| Crystal | Space group | Case | expt. | Method | Remark | Result |
|---|---|---|---|---|---|---|
| ZrSn2S4 | Pbam | - | - | r2SCAN+rVV10 | - | density 4.16 g/cm³; cohesive energy 4.64 eV/atom |
| Y2MnSbO7 | C2/m, No. 12 | - | - | r2SCAN | - | net magnetic moment 0.00 μB per atom |
| ZrRu3C | Pm-3m, No. 221 | compare: mixture | - | BEEF-vdW against the same mixture relaxed again | - | energy in BEEF-vdW above the mixture of its competing phases 7 meV per atom |
| Sc2MnNi3 | R-3m | - | - | r2SCAN | 54% if the elements aren't told apart | share of the equilibrium shape on its main form of face 22 % |
| CdSnF6 | R-3, No. 148 | - | - | r2SCAN+rVV10 | - | formation energy -2.68 eV per atom |
| Li4Sc2O5 | Cmmm, No. 65 | - | - | r2SCAN | - | bulk modulus 133 GPa |
| Zr6FeBi2 | P-62m, No. 189 | - | - | r2SCAN | - | density 8.44 g/cm³; energy above competing phases -18 meV/atom; cohesive energy 5.16 eV/atom; states at Fermi level 0.63 per eV per atom |
| Ba3Mo2O9 | R-3c, No. 167 | - | - | derived from HSE06, and from the study of self-trapping (r2SCAN, with the carrier's self-interaction removed), with any spin-orbit correction | - | calculated band gap, with any spin-orbit shift, less the depth of the self-trapped hole's level 2.23 eV |
| Ti2CuIn | P4/mmm, No. 123 | - | - | r2SCAN+rVV10 | - | density 6.88 g/cm³; energy above competing phases 49 meV/atom; cohesive energy 4.33 eV/atom; states at Fermi level 0.59 per eV per atom |
| L12 Ni3Ga | - | - | - | r2SCAN | - | root-mean-square Fermi velocity 4.01 10⁵ m/s; plasma frequency along a 4.35 eV; plasma frequency along b 4.35 eV; plasma frequency along c 4.35 eV |
| α-thorium | - | NSP calculation | - | r2SCAN | - | formation energy 0.00 eV per atom |
| Ca2CdAs2 | Cm | - | - | r2SCAN | - | net magnetic moment 0.00 μB per atom |
| ordered Mg0.5Cd0.25Zn0.25O | I-42m, No. 121 | - | - | HSE06 | - | calculated band gap 2.99 eV |
| ordered AgIn0.5Ga0.5Te2 | I-4, No. 82 | - | - | r2SCAN+rVV10 | - | volume 31.8 Å³ per atom |
| Ga2HfO5 | Cmcm, No. 63 | - | - | a learned potential, on slabs that it relaxed and DFT didn't | - | mean surface energy of the equilibrium shape, from slabs that a learned potential relaxed and DFT didn't 1.23 J/m²; share of the equilibrium shape on its main form of face, from slabs that a learned potential relaxed and DFT didn't 49 %; flatness of the equilibrium shape, from slabs that a learned potential relaxed and DFT didn't 1.13; elongation of the equilibrium shape, from slabs that a learned potential relaxed and DFT didn't 1.06; sphericity of the equilibrium shape, from slabs that a learned potential relaxed and DFT didn't 0.89 |
| Sc4HfN4 | R-3m | - | - | PBEsol | - | formation energy -1.86 eV per atom |
| Ta3AlC2 MAX phase | - | dilute limit of Li doping | - | r2SCAN | - | heat of solution of Li 0.94 eV; heat of solution of Li at saturation 1.01 eV; change of volume by one atom of Li 1.5 Å³ |
| Laves phase Mg2Cu3Si | - | (11-20) surface plane | - | r2SCAN | - | surface energy 1.55 J/m² |
| Ti2VO4 | C2/m, No. 12 | double counting: following, kelvin: 600 | - | r2SCAN+DMFT at 600 K, paramagnetic | - | paramagnet's gap by DMFT 0.0 eV; paramagnet's largest lasting local moment along one axis by DMFT 2.76 μB; largest instantaneous local moment along one axis by DMFT 2.90 μB |
| LaYO2(O2) | Cm, No. 8 | (010) surface plane | - | DD-RSH-CAM, as a correction to r2SCAN | a learned potential puts a cut that couldn't be used 0.33 J/m² lower | ionisation energy by DD-RSH-CAM 6.32 eV; electron affinity by DD-RSH-CAM -0.64 eV |
| Mg2TeS | I-42d | - | - | HSEsol | - | calculated band gap 3.32 eV |
| SrCoO3 | Cmcm | - | SrCoO3 (Pm-3m): net moment = 0.5 μB/atom (on a bulk sample) | r2SCAN | the magnetic order is undecided | net magnetic moment 0.20 μB per atom |
| Mg16Co15InGe16 | I-42m | - | - | r2SCAN | the magnetic order is undecided | net magnetic moment 0.00 μB per atom |
| ordered ZnGe0.5Si0.5N2 | Pmn21, No. 31 | - | - | HSE06 | - | formation energy -0.53 eV per atom |